Computed values

Calculations on Mn2As [F-43m] with mBEEF (remark: doubtful: it includes the strain energy of another functional's geometry) yield a formation energy per atom of 0.18 eV/atom.
With r2SCAN+SOC, we obtain for Sn$_{2}$Si$_{5}$C [Pm, monoclinic] an average DOS within approximately ±0.4 eV of the Fermi level of 0.197 states/eV per atom.
Calculations on the (010) surface of Mg2CdZnSe4 [Cm] (8.3 Å film) with r2SCAN yield a calculated energy gap of 2.75 eV.
Calculations on CrRh2Sn [P4/mmm] with r2SCAN yield an average DOS within approximately ±0.4 eV of the Fermi level of 0.570 states/eV per atom, a spin polarisation near the Fermi level of 57.24 % and a maximum spin magnetic moment on a single atom of 3.516 Bohr magnetons.
Calculations on a neutral S vacancy (site 2 of 2) in CsAcS2 [R3m] (28-atom cell) with PBEsol (remark: doubtful: the moment doesn't fit the electron count, so bands are partly filled on this k-mesh) yield a total magnetic moment per cell of 0.750 Bohr magnetons and a maximum spin magnetic moment on a single atom of 0.026 Bohr magnetons.
With N12, we obtain for W$_{2}$Ta (001) [C2/m, monoclinic] (thickness t = 18.2 Å) an average DOS within approximately ±0.2 eV of the Fermi level of 0.616 states/eV per atom.
Calculations on Cs3Rb2AuBi2 [R-3m] with PBEsol yield a bulk elastic modulus of 14 GPa.
With PBEsol, we obtain for CsK5S6 [Amm2] a volume per atom of 31.0 Å3/atom.
With r2SCAN, we obtain for HfZnN$_{2}$ (11-20) [P3m1, trigonal] (thickness t = 6.5 Å) a VBM depth below vacuum of 4.57 eV.
With PBEsol, we obtain for substitutional indium on the mercury site (InHg) in HgBa$_{2}$ [I4/mmm, tetragonal] (1/9 substitution) an average DOS within approximately ±0.4 eV of the Fermi level of 0.929 states/eV per atom.
With r2SCAN, we obtain for Ga$_{2}$SrSi$_{2}$ (11-20) [P-3m1, trigonal] (thickness t = 6.3 Å) an E$_{surf}$ of 0.75 J/m².
With SevenNet-l3i5 (machine-learned potential), we obtain for GaZnPdRh (110) [P4mm, tetragonal] (thickness t = 12.9 Å) an E$_{surf}$ of 1.12 J/m².
Calculations on MgMoO$_{4}$ (magnesium molybdate) [C2/c, monoclinic] with r2SCAN+D3(BJ) yield a cell length a of 6.274 Å, a unit cell dimension b of 12.06 Å and a lattice constant c of 4.828 Å.
With PBEsol, we obtain for the (110) surface of MnFe8 [I4/mmm] (17.7 Å film) a net spin moment of 2.00 Bohr magnetons per atom.
With PET-OMat-S (machine-learned potential), we obtain for IrRu (10-10) [P-3m1, trigonal] (thickness t = 9.4 Å) an E$_{surf}$ of 2.67 J/m².
With rev-vdW-DF2, we obtain for a neutral sulfur interstitial (S$_\text{i}$) in ordered Ta$_{0.5}$Nb$_{0.5}$MoS$_{4}$ [Pmm2, orthorhombic] (24-atom supercell) an average DOS within approximately ±0.4 eV of the Fermi level of 0.234 states/eV per atom.
As measured, MgWO4 (P2/c) has a volume of 11.00 Å³/atom (diffraction). With PET-OMat-S+D3(BJ) (machine-learned potential), we obtain for MgWO$_{4}$ (magnesium wolframate) [C2/c, monoclinic] a volume per atom of 12.2 Å3/atom.
Calculations on NbBiBa$_{2}$O$_{6}$ [C2/m, monoclinic] with PBEsol (remark: doubtful) yield a reciprocal of the direction-averaged inverse hole effective mass of 0.398 m_0.
Calculations on ZnMg$_{2}$K$_{3}$As$_{3}$O$_{12}$ [C2, monoclinic] with MACE-MPA-0 (machine-learned potential) yield a bulk elastic modulus of 47 GPa.
With PBEsol, we obtain for the (11-20) surface of SrNiCuSi [P-6m2] (8.1 Å film) an E$_{surf}$ of 1.28 J/m².
With PET-OMat-S (machine-learned potential), we obtain for HfZrTaNbSn2 [C2] an elastic-constant Debye temperature T$_{D}$ of 236.0 K.
Calculations on the (11-20) surface plane of V$_{2}$S$_{3}$ (divanadium trisulfide) [R-3c, rhombohedral] (thickness t = 5.6 Å) with PBEsol yield an E$_{surf}$ of 1.02 J/m².
In the lab, NaO2 (Fm-3m) shows a formation enthalpy of -260.2 kJ/mol (298 K). Calculations on ordered pyrite sodium hyperoxide with PBEsol yield a formation energy per atom of -0.71 eV/atom.
Calculations on CuPd$_{14}$Mn [P4/mmm, tetragonal] with r2SCAN+rVV10 yield an average DOS within approximately ±0.4 eV of the Fermi level of 1.147 states/eV per atom, a spin polarisation near the Fermi level of -13.92 % and a maximum spin magnetic moment on a single atom of 4.236 Bohr magnetons.